Calculated properties

[non-SCC DFTB (tight binding)] monoclinic SiO2 (P2_1/c, No. 14), (100) biaxial strain, ε = -0.75%: volume = 13.2 Å^3/atom; vs measured: unstrained SiO2 (P3221): volume 12.56 Å³/atom (diffraction)
[PET-MAD-S 1.6 (machine-learned potential)] tetragonal AlB4N5 (I-4m2, No. 119), under 7.5 GPa pressure: Tr(κL)/3 at room temperature = 319.0 W/m·K, κL perpendicular to c at room temperature = 394.5 W/m·K, isotopically pure lattice thermal conductivity κ_pure at room temperature, averaged over x, y and z = 379.5 W/m·K
[r2SCAN] rhombohedral In4Sr2BaO9 (R32, No. 155): mass per unit volume = 6.368 g/cm³, mean nearest-neighbour distance = 2.228 Å, lattice parameter a = 5.826 Å, lattice parameter c = 24.37 Å, mean interatomic distance between strontium and its 3 nearest neighbouring atoms = 2.560 Å
[PBEsol] AgCu2AsO4 (I-42m): enthalpy of formation = -0.62 eV atom⁻¹
[PBEsol] Mg2La3Sn (Cmmm): incompressibility = 42 GPa
[LDA] tetragonal Pt2PdFe (P4/mmm, No. 123), -0.75% strain applied along the [110] axis (remark: doubtful): Fermi-surface average of vF = 2.564 10⁵ m/s, DOS spin polarization near EF = -48.53 %
[HSEsol] rhombohedral InAl4CuO8 (R3m, No. 160), using the CuAl4GaO8 cell parameters (remark: without LO-TO splitting): highest phonon wavenumber at q = 0 (without LO–TO splitting) = 832 cm⁻¹
[rev-vdW-DF2] trigonal ordered SnSe1.5Te0.5 (P3m1, No. 156): volume = 28.4 Å^3/atom
[OFR2] cubic AlIrHfMg (F-43m, No. 216): mh* (harmonic average over directions) = 0.631 m_0
[HSE06] tetragonal TiZr4NbN6 (P4mm, No. 99): calculated E_gap = 0.00 eV
[HSE06] hexagonal LaSiGe (P6/mmm, No. 191) (remark: doubtful: it includes the strain energy of another functional's geometry): enthalpy of formation = -0.65 eV atom⁻¹
[r2SCAN] orthorhombic SnPd2La2 (Immm, No. 71): enthalpy of formation = -0.96 eV atom⁻¹
[PBEsol] K3Li2I5 (Imm2) (remark: without LO-TO splitting): highest phonon wavenumber at q = 0 (without LO–TO splitting) = 338 cm⁻¹
[HSE12] RbSnAs (R3m): calculated E_gap = 1.14 eV
[HSE06] cubic AlPtTi6 (Pm-3, No. 200): Poisson's ratio (Voigt–Reuss–Hill average) = 0.328, polycrystalline longitudinal sound velocity = 5.857 km s⁻¹, polycrystalline shear wave velocity = 2.965 km s⁻¹, θD from elastic constants = 391.2 K
[r2SCAN+SOC] tetragonal PtCuCaSi2 (I-4m2, No. 119), (001) biaxial strain, ε = -1.2%: average DOS within approximately ±0.2 eV of the Fermi level = 0.436 states/eV per atom, energy difference ΔE with respect to the unstrained lattice = 2.668 meV/atom, average in-plane stress (tensile positive) = -2.117 GPa
[vdW-DF3-opt1] GaSeI (C2/m): volume = 30.4 Å^3/atom
[SCAN] CuSnP2 (I-42d): calculated E_gap = 0.00 eV
[PBEsol] orthorhombic Lu2MgO4 (Cmce, No. 64): lowest optical phonon frequency at Γ (imaginary shown as negative) = -159.8 cm⁻¹, ⟨ε∞⟩ = 4.407, directionally averaged long-wavelength refractive index = 2.099
[SevenNet-l3i5 (machine-learned potential)] monoclinic BiLaO4 (C2/c, No. 15) (remark: without LO-TO splitting): highest phonon wavenumber at q = 0 (without LO–TO splitting) = 586 cm⁻¹
[rev-vdW-DF2] cubic ZnSrBa (F-43m, No. 216): average DOS within approximately ±0.2 eV of the Fermi level = 1.427 states/eV per atom, Fermi-surface average of vF = 2.950 10⁵ m/s
[HSE06] rhombohedral AgRb4H5 (R-3m, No. 166): conduction-band effective mass = 0.58 m_0
[LDA] 1T-TiS2 (P-3m1), +1.12% shear strain between [11-20] and [1-100]: average DOS within approximately ±0.2 eV of the Fermi level = 0.184 states/eV per atom, Fermi-surface average of vF = 2.854 10⁵ m/s
[MACE-MPA-0 (machine-learned potential)] monoclinic La2Ba2O5 (C2/m, No. 12), using the Ba2Y2O5 cell parameters (remark: without LO-TO splitting): highest phonon wavenumber at q = 0 (without LO–TO splitting) = 511 cm⁻¹